{"formula": "Ga3P2As(11-20) surface", "sg": "P3m1, trigonal", "case": "3.9 Å film", "xc": "HSE06@PBE", "computed Eg^dir [eV]": 2.660}
{"formula": "ZrMoTe8", "sg": "P422, tetragonal", "xc": "GGA-PBEsol", "a [angstrom]": 6.464, "unit-cell edge length c [angstrom]": 6.890, "crystal density [g/cm^3]": 6.967, "mean nearest-neighbor separation [angstrom]": 2.843, "average distance from Mo to its 8 nearest neighbors [angstrom]": 2.831}
{"formula": "Sr2FeH6", "sg": "Fm-3m", "case": "(111) surface, 17.2 Å film", "xc": "TPSS", "remark": "doubtful", "ionization potential [eV]": 2.37}
{"formula": "GeC3Si6", "sg": "Cm, monoclinic", "case": "neutral vacancy on the Si sublattice (site 6 of 6), 30-atom cell, from the pure elements", "xc": "PET-OMat-S (machine-learned potential)", "formation energy E_f [eV]": 1.42}
{"formula": "NbW2Mo", "sg": "Cmm2, orthorhombic", "xc": "revPBE", "computed energy band gap [eV]": 0.00}
{"formula": "CdZn4S5(100) surface", "sg": "I-4m2, tetragonal", "case": "5.9 Å film", "xc": "DFT-LDA", "ionization potential [eV]": 6.07}
{"formula": "CaF2-type CoSi2", "case": "neutral N interstitial, 48-atom cell, from the pure elements", "xc": "r²SCAN", "formation energy E_f [eV]": 2.07}
{"formula": "Sr2HfRuO6", "sg": "I4/m", "xc": "GGA-PBE", "remark": "doubtful: it includes the strain energy of another functional's geometry", "formation energy [eV atom⁻¹]": -2.51}
{"formula": "In4TeSe2S", "sg": "P3m1", "case": "neutral In vacancy (site 2 of 4), 32-atom cell", "xc": "PBE+D3(BJ)", "remark": "doubtful: the moment doesn't fit the electron count, so bands are partly filled on this k-mesh", "total magnetic moment per cell [μB]": 0.556, "maximum local spin moment [μB]": 0.040}
{"formula": "TlBiSe2", "sg": "R-3m", "case": "(11-20) surface, 4.3 Å film", "xc": "GGA-PBEsol", "E_vac − E_CBM [eV]": 3.38}
{"formula": "In2GaPAs2(010) surface", "sg": "Cm, monoclinic", "case": "6.2 Å film", "xc": "WC", "remark": "doubtful: it includes the strain energy of another functional's geometry", "γ_surf [J/m^2]": 0.69}
{"formula": "Cu5ZnS4Te2", "sg": "P3m1, trigonal", "case": "Sb on the Te site (5-fold site), 1 in 6", "xc": "PET-MAD-S 1.6 (machine-learned potential)", "ΔE_sub [eV]": 0.40}
{"formula": "VTaO4", "sg": "F222, orthorhombic", "xc": "GGA-PBEsol", "mean density of states in a window of roughly ±0.4 eV centred on EF [states/eV per atom]": 0.491, "spin polarisation near the Fermi level [%]": 91.38, "maximum local spin moment [μB]": 1.772}
{"formula": "WMoTe4", "sg": "Cm", "xc": "PBE+D3(BJ)", "a [angstrom]": 13.87, "lattice parameter b [angstrom]": 3.509, "unit-cell edge length c [angstrom]": 6.079, "crystal density [g/cm^3]": 8.966, "mean nearest-neighbor separation [angstrom]": 2.718, "conventional unit-cell parameter β [degrees]": 98.41}
{"formula": "Mo4TeSeS6", "case": "sheet", "xc": "PET-MAD-S 1.6 (machine-learned potential)", "ΔE_mix vs. isostructural 2D Mo2SeS3 and 2D Mo2TeS3 [meV per atom]": 2.190}
{"formula": "rutile TiO2(100) surface", "case": "4.6 Å film", "xc": "r²SCAN", "computed Eg^dir [eV]": 3.713, "experimental value": "bulk TiO2 (rutile, P42/mnm): smallest direct gap 3.2 eV"}
{"formula": "Ta2PdSe6", "sg": "C2/m, monoclinic", "xc": "PBE+D3(BJ)", "electronic density of states at the Fermi level N(EF) [states/eV per atom]": 0.189}
{"formula": "hcp Tl", "case": "substitutional Sn, under -1% of biaxial strain in the (0001) plane, 1 in 36", "xc": "SevenNet-0 (machine-learned potential)", "ΔE_sub [eV]": -0.01}
{"formula": "CdGeBr6", "sg": "R3", "case": "sheet, 2 layers", "xc": "r²SCAN+D3(BJ)", "mean nearest-neighbor separation [angstrom]": 2.532, "z_max − z_min of the atomic positions [angstrom]": 9.124, "average interlayer spacing [angstrom]": 6.160}
{"formula": "LaFeSi", "case": "film, in (100) orientation,, about 8 Å thick (on the ordered crystal's own axes), with Y for the outermost La", "xc": "GGA-PBEsol", "mean density of states in a window of roughly ±0.2 eV centred on EF [states/eV per atom]": 0.832, "spin polarisation near the Fermi level [%]": -31.40, "maximum local spin moment [μB]": 1.418}
{"formula": "LaNiZnSi", "sg": "Cmmm", "case": "(100) surface, 4.2 Å film", "xc": "r²SCAN", "remark": "doubtful: it includes the strain energy of another functional's geometry", "γ_surf [J/m^2]": 1.19}
{"formula": "AlInGa2Sb4", "sg": "Pm, monoclinic", "xc": "GGA-PBE", "volume per atom [Å3/atom]": 31.6}
{"formula": "RuCoAl2(110) surface", "sg": "P4/mmm, tetragonal", "case": "8.2 Å film", "xc": "DFT-LDA", "vacuum work function [eV]": 5.05}
{"formula": "Pb2Bi2Fe2ZrTiO12", "sg": "C2, monoclinic", "xc": "mBJ", "remark": "not the ground state", "maximum local spin moment [μB]": 4.065}
{"formula": "SnGeSi14", "sg": "P-42m, tetragonal", "case": "Ga on the Si site (site 5 of 5), 1 in 28", "xc": "GGA-PBE", "computed highest occupied to lowest unoccupied eigenvalue gap [eV]": 0.000}
{"formula": "YAlO3", "sg": "R-3c, rhombohedral", "case": "N on the O site, 8.33% N", "xc": "GGA-PBEsol", "total magnetic moment per cell [μB]": 1, "maximum local spin moment [μB]": 0.688}
{"formula": "MnBi", "sg": "P63/mmc, hexagonal", "xc": "GGA-PBE", "volume per atom [Å3/atom]": 23.2, "experimental value": "volume 24.50 Å³/atom (diffraction)"}
{"formula": "InAs", "case": "film, in (110) orientation,, about 9 Å thick, with N for the outermost As", "xc": "GGA-PBE", "mean nearest-neighbor separation [angstrom]": 2.324, "z_max − z_min of the atomic positions [angstrom]": 5.411, "dNN between a substituted site and the rest of the film [angstrom]": 2.140}
{"formula": "Zr4AlPb", "sg": "P-6m2", "xc": "EAM (force field)", "bulk modulus K [GPa]": 103}
{"formula": "Na4AgCl5", "sg": "Immm, orthorhombic", "case": "I on the Cl site (site 2 of 3), 1 in 15", "xc": "GGA-PBE", "a [angstrom]": 4.050, "lattice parameter b [angstrom]": 5.756, "unit-cell edge length c [angstrom]": 20.21, "doped-site bond distance d_avg, averaged over the 6 nearest neighbours [angstrom]": 3.060, "volume change per atom [%]": 3.679}
{"formula": "NaBiO2", "sg": "I41/amd, tetragonal", "xc": "GGA-PBE", "electron effective mass m* [m₀]": 0.27}
{"formula": "CuPt-ordered In2PAs", "sg": "R3m", "case": "neutral In-on-P antisite, 28-atom cell, from the pure elements", "xc": "GGA-PBE", "remark": "doubtful: it includes the strain energy of another functional's geometry", "formation energy E_f [eV]": 2.64}